At the vdW-DF level, Li3In2Bi2 [C2/m] shows a mean atomic volume of 26.9 Å³/atom.
At the optB88-vdW level, monoclinic indium(II) selenide [C2/m] shows a mean atomic volume of 28.0 Å³/atom.
At the PET-OMat-S (machine-learned potential) level, Pb5SSe2Te2 [R3m] ((0001) biaxial strain, ε = +1.2%) shows a mean atomic volume of 31.8 Å³/atom.
At the DFT-PBE level, Al2NP [R3m] shows a mean atomic volume of 15.3 Å³/atom.
According to MACE-MPA-0 (machine-learned potential), FeCO3 [R-3c] (at 5 GPa) has a mean atomic volume of 9.7 Å³/atom. In experiments on FeCO3 (R-3c) at ambient pressure, the volume is 9.76 Å³/atom (diffraction).
At the GFN1-xTB (tight binding) level, SC16 gallium(III) arsenide shows a mean atomic volume of 22.1 Å³/atom. Measurements on GaAs (F-43m) find a volume of 22.59 Å³/atom (diffraction).
At the rev-vdW-DF2 level, As2SiWO8 [Pm] shows a mean atomic volume of 14.8 Å³/atom.
According to DFT-PBE, KIr4O8 [I4/m] (+1% axial strain in the [001] direction) has a mean atomic volume of 12.6 Å³/atom. When unstrained KIr4O8 (I4/m) is measured, the volume is 12.23 Å³/atom (110 K, diffraction).
According to DFT-PBE, ZrMoO5 [Pmn21] has a mean atomic volume of 14.8 Å³/atom.
At the DFT-PBEsol level, LaY [P-6m2] ((0001) biaxial strain, ε = +2.4%) shows a mean atomic volume of 33.9 Å³/atom.
At the PET-OMat-S (machine-learned potential) level, Zr4Al2CN [P-3m1] shows a mean atomic volume of 17.0 Å³/atom.
At the PET-OMAD-S+D3(BJ) (machine-learned potential) level, beta-trisilicon tetranitride (P63 before optimization) shows a mean atomic volume of 10.4 Å³/atom. As measured, it has a volume of 10.40 Å³/atom (295 K, diffraction).